First-principles data

| Compound | Space group | observed | Method | Result |
|---|---|---|---|---|
| Ag2TeO4 | Cmmm, orthorhombic | - | r2SCAN meta-GGA | volume 16.0 Å³ per atom |
| CsMnCl3 | R-3m | volume 27.94 Å³/atom (diffraction) | r²SCAN+U+rVV10 | volume 27.5 Å³ per atom |
| PdSeS | Cc | PdSeS (alloy, Pbca): band gap 0.65 eV | HSE06 hybrid DFT | calculated E_g 1.68 eV |
| ReCo2 | Fd-3m, cubic | - | r2SCAN meta-GGA | volume 11.8 Å³ per atom |